First-principles data

Within PET-OMAD-S+D3(BJ) (machine-learned potential), 1T-SnSe2 [P-3m1] (+2.4% biaxial strain in the (0001) plane, other dimensions held) (remark: without LO-TO splitting) is found to have a top zone-centre optical mode of 220 cm^-1.

Sr2MnAs2 [Cmcm, #63] was studied in PBE, where its formation energy from the elements equals -0.67 eV/atom.

SnSiC2 [P-4m2] (+2.4% biaxial strain in the (001) plane) was studied in PBE, where its theoretical band-gap energy equals 1.35 eV.

WMoN2 [P-3m1] (+1% biaxial strain in the (11-20) plane) was studied in PBE, where its electronic DOS in a window of about ±0.4 eV centered on the Fermi energy equals 0.479 states/eV per atom, its strain energy equals 4.453 meV/atom and its mean in-plane stress (negative in compression) equals 7.051 GPa.

Within HSE06@PBE, Ga2TeSe [P-6m2, #187] (-1% uniaxial strain along [1-100]) is found to have a theoretical lowest direct band-gap energy E_dir of 0.773 eV. Measurements on GaTe0.5Se0.5 (alloy, monoclinic, C2/m) find a band gap of 1.8 eV (nanostructure, photoluminescence).

Li2InSn [Fm-3m, #225] was studied in PBEsol, where its lattice parameter along the a axis equals 6.729 Å, its theoretical density equals 5.394 g/cm^3, its mean nearest-neighbour (NN) spacing equals 2.914 Å, its distance from lithium to the closest atom in its first coordination shell equals 2.914 Å and its distance from Li to its farthest first-shell neighbor equals 2.914 Å.

Zn4TeSe3 [P-43m, #215] (at 8 GPa) was studied in PBE, where its cell volume per atom equals 22.3 Å³/atom.

Sr2HfTiO6 [P4mm] (+1.5% biaxial strain in the (001) plane) was studied in PBEsol, where its strain energy equals 6.012 meV/atom and its mean in-plane stress (negative in compression) equals 5.071 GPa.

Cu4ICl3 [P-43m, #215] (-1% biaxial strain in the (111) plane) was studied in GLLB-SC, where its electron effective mass m* equals 0.27 mₑ.

B2 CoGa [Pm-3m] (-2.4% uniaxial strain along [110]) was studied in PBE, where its cell volume per atom equals 11.9 Å³/atom. As measured, unstrained CoGa (Pm-3m) has a volume of 11.98 Å³/atom (diffraction).

IrNiGe [P63/mmc, #194] was studied in PBEsol, where its theoretical density equals 13.61 g/cm^3, its mean nearest-neighbour (NN) spacing equals 2.479 Å, its lattice parameter along the a axis equals 4.164 Å, its c lattice constant equals 5.257 Å and its ⟨d⟩ from the Ir site to its 11 NNs equals 2.628 Å.

Within PBE, CsLi6BiO6 [R-3m, #166] (remark: without LO-TO splitting) is found to have a top zone-centre optical mode of 528 cm^-1.